DFT results

In the lab, unstrained GeTe (Fm-3m) shows a volume of 27.16 Å³/atom (diffraction).
Q: What does WC give for alpha-GeTe [R3m, No. 160] (under uniaxial strain of -0.5% in the [1-100] direction)?
A: The volume is 26.2 Å3/atom.

When unstrained ZnV2O6 (C2/m) is measured, the static permittivity is 14.6 (polycrystal, microwave dielectric measurement).
Q: What does PBEsol give for ZnV2O6 [Amm2, No. 38] (ε_biax = +1% in the (001) plane)?
A: The static relative permittivity is 16.8.

Task: estimate the RPA@r2SCAN result for V4Ir [C2/m].
Answer: formation energy from the elements -0.32 eV atom⁻¹

Q: What does r2SCAN give for TaTiNbAu [P4mm, No. 99]?
A: The volume is 17.4 Å3/atom.

Task: estimate the MACE-MPA-0 (machine-learned potential) result for NaMg2GaO4 [I-42m, No. 121].
Answer: volume 12.8 Å3/atom

Q: What does PBEsol give for Y2O2Te [P-3m1, No. 164] (remark: without LO-TO splitting)?
A: The highest optical phonon frequency at Γ is 446 cm^-1.

Q: What does r2SCAN give for TaRh7 [Fm-3m]?
A: The volume is 14.1 Å3/atom.

Experimentally, unstrained ZrGeO4 (I41/a) has a volume of 10.41 Å³/atom (diffraction).
Task: estimate the HSE06 result for ZrGeO4 [Cmmm, No. 65] (ε_biax = +1.5% in the (001) plane).
Answer: volume 11.3 Å3/atom

Task: estimate the HSE06+D3(BJ) result for Sn3SSe5 [P3m1] (on the lattice of Pt3SSe5) (remark: doubtful: it relaxed to a cell whose proportions differ from the given one's by over 8%).
Answer: D(E) averaged from about 0.2 eV below to about 0.2 eV above EF 0.098 states/eV per atom

In the lab, Na3P (P63/mmc) shows a bulk modulus of 26.5 GPa (hexagonal Na3As-type, powder, 300 K, XRD pressure-volume data).
Task: estimate the PBEsol result for hexagonal Na3P [P63/mmc, No. 194].
Answer: bulk elastic modulus 26 GPa

Q: What does PBEsol give for Ti4CuAg [P4/mmm, No. 123]?
A: The D(E) averaged from about 0.2 eV below to about 0.2 eV above EF is 0.636 states/eV per atom, the direction-averaged Drude plasma frequency is 3.154 eV, the intraband plasma frequency ωp (E ∥ ab) is 3.168 eV, the ħω_p,c is 3.126 eV, the direction-averaged ρλ is 16.83 10⁻¹⁶ Ω m² and the resistivity–mean free path product in the basal plane is 15.60 10⁻¹⁶ Ω m².

Q: What does HSE06 give for YZn3As3 [P63/mmc, No. 194]?
A: The formation energy from the elements is -0.70 eV atom⁻¹.

Q: What does LDA give for ZnSe (ε_biax = -2% in the (110) plane)?
A: The elastic strain energy is 7.731 meV atom⁻¹ and the average of the two in-plane principal stresses (tension taken as positive) is -2.702 GPa.

Task: estimate the GAM result for CsRbK2Cd4As4 [C2/m].
Answer: maximum zone-centre phonon frequency ω_max of the modelled cell 167.6 cm^-1

Task: estimate the HSE06 result for ScIn2N3 [P3m1, No. 156] (ε_biax = +2% in the (0001) plane).
Answer: calculated band gap 1.53 eV

Task: estimate the PBEsol result for InAl4As3Sb2 [Imm2].
Answer: bulk elastic modulus 61 GPa

Task: estimate the SCAN+rVV10 result for TiW2MoS2Se6 [Pmm2, No. 25] (remark: doubtful: it includes the strain energy of another functional's geometry).
Answer: formation energy from the elements -0.76 eV atom⁻¹

Task: estimate the HSE06 result for PdPtSi2 [Pmc21, No. 26].
Answer: D(E) averaged from about 0.2 eV below to about 0.2 eV above EF 0.196 states/eV per atom

Q: What does GFN1-xTB (tight binding) give for InGa3P2As2 [Cm, No. 8] (remark: without LO-TO splitting)?
A: The highest optical phonon frequency at Γ is 339 cm^-1.

Task: estimate the LDA result for MgRuO4 [Pnc2, No. 30].
Answer: calculated band gap 0.00 eV

Task: estimate the HSE06 result for Rb2VF4 [I4/mmm, No. 139] (ε_biax = -1% in the (001) plane).
Answer: strain along the (001) plane normal 0.590 %

Task: estimate the PBEsol result for Sr2AuZn [R3m].
Answer: formation energy from the elements -0.45 eV atom⁻¹

Task: estimate the PBEsol result for SrYZn4 [Immm].
Answer: formation energy from the elements -0.27 eV atom⁻¹

Q: What does HSE06 give for BaCaCuIn [R3m]?
A: The volume is 36.1 Å3/atom.

Task: estimate the DD-RSH-CAM result for K2AuCuS2 [C2/m, No. 12].
Answer: calculated smallest direct gap 3.565 eV

Task: estimate the PET-MAD-S 1.6 (machine-learned potential) result for Hg6S2TeSe3 [P1].
Answer: formation energy from the elements -0.23 eV atom⁻¹

Q: What does PBEsol give for KRbAsOF5 [Imm2]?
A: The G_VRH is 8.13 GPa, the isotropic Young's modulus in the Voigt–Reuss–Hill (VRH) scheme is 21.23 GPa, the maximum zone-centre phonon frequency ω_max of the modelled cell is 845.2 cm^-1, the alloy formation enthalpy from the I4mm parent compounds Rb2AsOF5 and K2AsOF5 is 2.951 meV atom⁻¹, the νH is 0.306 and the longitudinal sound speed in the polycrystalline material is 2.913 km/s.

Task: estimate the Stillinger-Weber (force field) result for Zn2Hg2SeTe3 [Pmm2, No. 25].
Answer: elastic Debye temperature θD 173.1 K

Q: What does r2SCAN give for Sc3NbO [Pm-3m, No. 221]?
A: The D(E) averaged from about 0.4 eV below to about 0.4 eV above EF is 1.044 states/eV per atom.

Q: What does MS1 give for Ga2S2Te [I41md, No. 109]?
A: The calculated band gap is 2.52 eV.

Q: What does PBEsol give for AgCdAsO4 [I-4, No. 82]?
A: The volume is 16.3 Å3/atom.

When SrAgBi (P63/mmc) is measured, the volume is 29.10 Å³/atom (diffraction).
Q: What does PET-OMat-S (machine-learned potential) give for SrAgBi [P63mc, No. 186]?
A: The volume is 30.3 Å3/atom.